## MgLa2SnO6 (R-3), +1.6% uniaxial strain along [0001]
PET-OMAD-S+D3(BJ) (machine-learned potential) results
remark: without LO-TO splitting
top optical phonon: 639 cm⁻¹
experimental value: unstrained MgLa2SnO6 (P21/c): highest zone-centre phonon 668.6 cm⁻¹ (powder, Raman)

## AlB2-type ZrB2 (P6/mmm)
WC results
density of states within about 0.4 eV of the Fermi level: 0.104 states/eV per atom

## ZrPtGe (F-43m)
r2SCAN-L results
hole mass (harmonic mean over directions): 0.375 m_e

## BaLaSi2 (#63)
r²SCAN results
density of states within about 0.2 eV of the Fermi level: 0.666 states/eV per atom

## In3GaAlN5 (#160), (10-10) in-plane biaxial strain of -3%
PBEsol results
volume: 13.1 Å³ per atom

## MoRu (#221)
HSE06 results
density of states within about 0.2 eV of the Fermi level: 0.747 states/eV per atom
spin polarisation near the Fermi level: 32.44 %
largest spin moment on one atom: 0.759 μB

## orthorhombic platinum monosilicide (#62)
r²SCAN results
lattice constant a: 5.618 Å
lattice constant b: 3.611 Å
lattice constant c: 5.943 Å
density: 12.29 g/cm³
mean distance to the nearest neighbour: 2.416 Å
shortest distance from Si to its first shell of neighbours: 2.416 Å
experimental value: a = 5.595, b = 3.603, c = 5.932 Å (diffraction, on the paper's own axes), density 12.394 g/cm³ (MnP type, X-ray density)

## TaWMo2P4 (#25)
AM05 results
density of states within about 0.2 eV of the Fermi level: 0.447 states/eV per atom

## Mn3VSe8 (#164)
HSE06 results
density of states within about 0.4 eV of the Fermi level: 0.224 states/eV per atom
spin polarisation near the Fermi level: 76.08 %
largest spin moment on one atom: 3.742 μB

## LaAg2InO4 (#164)
LDA results
energy of formation: -1.65 eV per atom

## TiNbGa6 (#123)
PBEsol results
bulk modulus: 126 GPa

## MgCd6O7 (Imm2)
r²SCAN results
mean electron mass: 0.10 electron masses